Calculated properties

defect chalcopyrite cadmium gallium selenide by PBEsol -> heat of formation -0.59 eV/atom
SnZrO3 (#99) by r2SCAN -> heat of formation -2.64 eV/atom
Ba2TiRuO6 (#225) by LDA (remark: doubtful: it includes the strain energy of another functional's geometry) -> heat of formation -2.84 eV/atom
Hf2ZrS3Se3 (#156) by PBE+D3(BJ) -> heat of formation -1.51 eV/atom
ZrTa4C5 (R-3m) by PET-MAD-S 1.6 (machine-learned potential) -> heat of formation -0.81 eV/atom
CdAg (Pm-3m) by LDA -> heat of formation -0.08 eV/atom; vs expt.: formation enthalpy -18 kJ/mol, or -0.093 eV/atom
ellisite (Tl3AsS3) (R3m) by r2SCAN -> heat of formation -0.40 eV/atom
Tl4GaAlSb6 (#6) by r2SCAN -> heat of formation 0.00 eV/atom
SnGe2SiO8 (#5) by PBE -> heat of formation -1.83 eV/atom
LiMgSb (#129) by PET-OMat-S (machine-learned potential) -> heat of formation -0.51 eV/atom
KSnI2Br (#123) by SevenNet-0 (machine-learned potential) -> heat of formation -1.08 eV/atom
GePbCSn (P3m1) by PBE -> heat of formation 0.70 eV/atom
Re2SSe3 (P-3m1) by LDA (remark: doubtful: it includes the strain energy of another functional's geometry) -> heat of formation -0.22 eV/atom
Cd3HgS2Se2 (#8) by PET-OMat-S (machine-learned potential) -> heat of formation -0.51 eV/atom
Nb2Al3C4 (#194) by r2SCAN -> heat of formation -0.43 eV/atom
Li4Zr2SiGeO10 (#115) by PBEsol -> heat of formation -2.65 eV/atom